Computed values

Q: What does HSE12s give for the titanium tantalum aluminum carbide TiTaAlC (P63mc)?
A: The computed band gap is 0.00 eV.

Q: What does DFT-PBEsol give for Sc4Ir2Pt intermetallic (R-3m)?
A: The computed band gap is 0.00 eV.

Q: What does rVV10 give for the hafnium platinum sulfide HfPtS4 (P-3m1)?
A: The computed band gap is 0.63 eV.

Task: estimate the DFT-r2SCAN result for RbNbO3 (R3m).
Answer: computed band gap 2.84 eV

Q: What does BLYP give for the lead germanide PbGe (P63mc)?
A: The computed band gap is 0.00 eV.

Task: estimate the GW (G0W0 from HSE06) result for the indium aluminum phosphide InAlP2 (R3m).
Answer: computed band gap 2.14 eV
In experiments on Al0.5In0.5P (alloy, F-43m), the smallest direct gap is 2.61 eV (film, 6e+17 carriers per cm³, p-type cladding layer in laser structure, photoreflectance).

Task: estimate the r2SCAN+D4 result for AlBBa2MgO6 (R3m).
Answer: computed band gap 4.40 eV

Task: estimate the DD-PBE0 result for ScAlO3 (scandium orthoaluminate) (Pmn21) (on the lattice of GaAlO3).
Answer: computed band gap 6.69 eV

Q: What does PBEsol+U+SOC give for NiSiO3 (nickel metasilicate) (R-3) (-0.75% uniaxial strain along [0001])?
A: The computed band gap is 3.44 eV.

Task: estimate the r2SCAN+SOC result for HfW3 intermetallic (P4/mmm).
Answer: computed band gap 0.00 eV

Q: What does WC give for delafossite CuO2Sc (R-3m) (+1.5% biaxial strain in the (11-20) plane)?
A: The computed band gap is 2.16 eV.
As measured, unstrained CuO2Sc (3-layer polytype, R-3m) has an optical gap of 3.88 eV (powder, UV-vis absorption spectra).

Q: What does DD-r2SCANH give for SiHF3 (trifluorosilane) (Cmc21)?
A: The computed band gap is 14.28 eV.

Q: What does DFT-HSE06 give for InCu intermetallic (P63/mmc) (at 5 GPa)?
A: The computed band gap is 0.00 eV.

Q: What does DFT-HSE06 give for HgMg3S3Se (R3m)?
A: The computed band gap is 2.09 eV.

Q: What does r2SCAN+D3(BJ) give for the rubidium palladium fluoride Rb2PdF6 (P-3m1) (at 5 GPa)?
A: The computed band gap is 2.70 eV.

Task: estimate the HISS result for V6MoRh intermetallic (Cmmm).
Answer: computed band gap 0.00 eV

Task: estimate the DFT-HSE06 result for ferroelectric lithium metaniobate (R3c) (+1% biaxial strain in the (0001) plane, other dimensions held).
Answer: computed band gap 5.02 eV
Measurements on unstrained LiNbO3 (R3c) find an optical gap of 3.81 eV (powder, direct allowed Tauc fit, UV-Visible Tauc plot).

Task: estimate the DFT-HSE06 result for Nb3Mo3N4 (P4mm).
Answer: computed band gap 0.00 eV

Q: What does HSE12 give for SrPdP (I41md)?
A: The computed band gap is 0.00 eV.

Q: What does WC give for GeSi5 (Imm2) (+3% uniaxial strain along [001], other dimensions held)?
A: The computed band gap is 0.35 eV.

Task: estimate the DFT-HSE06 result for the cesium zinc iodide CsZnI3 (Cmc21) (at 6 GPa).
Answer: computed band gap 3.66 eV

Task: estimate the HISS result for AgO4SbZn (I-4).
Answer: computed band gap 3.20 eV

Q: What does DFT-r2SCAN give for the silver thallium sulfide AgTlS (P-6m2) (remark: doubtful: the gap is so narrow that the bands may be crossed or inverted)?
A: The computed band gap is 0.08 eV.

Task: estimate the HSEsol result for SSe5Sn2Zr (P3m1).
Answer: computed band gap 0.89 eV